- α-CF4 in C2/c, at 1 GPa: rVV10 volume per atom 11.6 Å3/atom [observed: CF4 (C2/c) at ambient pressure: volume 13.28 Å³/atom (diffraction)]
- In2AgLiSe4 in I-4, #82: PBEsol (remark: without LO-TO splitting) maximum zone-center phonon frequency (no LO-TO splitting) 334 cm-1